Computed values

Y4AsBiSb2 [Cmmm, #65]; DFT (r2SCAN); average volume per atom 28.9 Å³ per atom
CoIrBaB2 [I-4m2, #119]; BEEF-vdW; average volume per atom 16.7 Å³ per atom
WMoSc2Mg2O8 [C2/m, #12], uniaxially strained by -0.75% along [010]; DFT-PBEsol (remark: not the ground state); average volume per atom 11.3 Å³ per atom
SnIn2I4 [C2/m, #12], 0.5 GPa; r²SCANh+SOC; average volume per atom 39.2 Å³ per atom
MgBeGeTe4 [I-4, #82]; DFT-PBEsol; average volume per atom 29.4 Å³ per atom
SrAuH3 [R3m]; hybrid DFT (HSE06); average volume per atom 14.6 Å³ per atom
RbCu3OSe [P3m1]; DFT-PBEsol; average volume per atom 22.6 Å³ per atom
LiAg4F5 [I4/m]; SevenNet-0+D3(BJ) (machine-learned potential); average volume per atom 13.1 Å³ per atom
PtS2 [C2/m, #12]; rVV10; average volume per atom 19.8 Å³ per atom [expt.: PtS2 (P-3m1): volume = 18.26 Å³/atom (diffraction)]
Zn2Cd4Se5Te [Cm, #8]; DFT-PBEsol; average volume per atom 27.1 Å³ per atom
Ge2Sn5C [Amm2, #38]; DFT-PBEsol; average volume per atom 26.8 Å³ per atom
CaMg2NBi [P4/mmm, #123]; PBEsol+D3; average volume per atom 18.7 Å³ per atom
BaSrMo2O8 [I-4m2]; r²SCAN-L; average volume per atom 17.9 Å³ per atom
Hg5SeTe4 [R3m, #160]; r²SCAN+rVV10; average volume per atom 33.6 Å³ per atom
Nb2LaSrO6 [I-42m, #121]; MACE-MPA-0 (machine-learned potential); average volume per atom 13.4 Å³ per atom
HfIr7 [Fm-3m]; DFT-PBEsol; average volume per atom 14.6 Å³ per atom
Cu3AsSeS3 [R3m, #160]; DFT-PBEsol; average volume per atom 18.6 Å³ per atom
TiCu2Ag2Te4 [I-42m, #121], -0.75% (001) biaxial strain; r²SCAN0; average volume per atom 26.6 Å³ per atom
PtSrSb [P-6m2, #187]; DFT (r2SCAN); average volume per atom 26.9 Å³ per atom
MnGe [P6/mmm, #191]; DFT (r2SCAN); average volume per atom 15.2 Å³ per atom
AuNb3Ta [Cmmm, #65]; DFT-PBEsol; average volume per atom 17.4 Å³ per atom
Sc2C3N6 [C2/m, #12]; PET-MAD-S 1.6 (machine-learned potential); average volume per atom 11.1 Å³ per atom
CdThNAs [R-3m, #166]; DFT-PBEsol; average volume per atom 20.2 Å³ per atom
AlGaB2N4 [Amm2, #38]; OFR2; average volume per atom 8.3 Å³ per atom